First-principles data

rhombohedral Ca2PbBiO6 (R3) by MACE-MPA-0 (machine-learned potential) → atomic volume 15.0 Å³/atom
trigonal Ni4In3Sn2Sb (P3m1), biaxially strained by -1.2% in the (0001) plane by DFT (PBEsol) → atomic volume 18.1 Å³/atom
trigonal GeIn4STe6 (P-3m1) by r2SCAN+rVV10 → atomic volume 29.5 Å³/atom
tetragonal Mn2NiIn3 (P4/mmm) by PBEsol+SOC → D(E) averaged from about 0.2 eV below to about 0.2 eV above E_F 0.674 states/eV per atom, maximum spin magnetic moment on a single atom 3.312 μB, largest single-atom μ_orb (magnitude) 0.021 μB
tetragonal Sc2Ir4SnGe (P4/nmm) by r2SCAN meta-GGA (remark: doubtful) → D(E) averaged from about 0.4 eV below to about 0.4 eV above E_F 0.174 states/eV per atom
C6H8N10O10 (P-1), +0.5% biaxial strain in the (001) plane by r2SCAN+D3(BJ) → atomic volume 9.9 Å³/atom; vs observed: unstrained C6H8N10O10 (P-1): volume 10.11 Å³/atom (173 K, diffraction)
Ag2CdSnTeS2Se (Cm), -1.2% uniaxial strain along [010] by MS2 (remark: doubtful: the gap is so narrow that the bands may be crossed or inverted) → computed smallest valence-to-conduction band gap at the same k-point 0.112 eV
orthorhombic NbVO4 (Pmc2_1) by DFT-LDA → D(E) averaged from about 0.4 eV below to about 0.4 eV above E_F 0.610 states/eV per atom, DOS spin polarization near E_F 65.38 %, maximum spin magnetic moment on a single atom 1.540 μB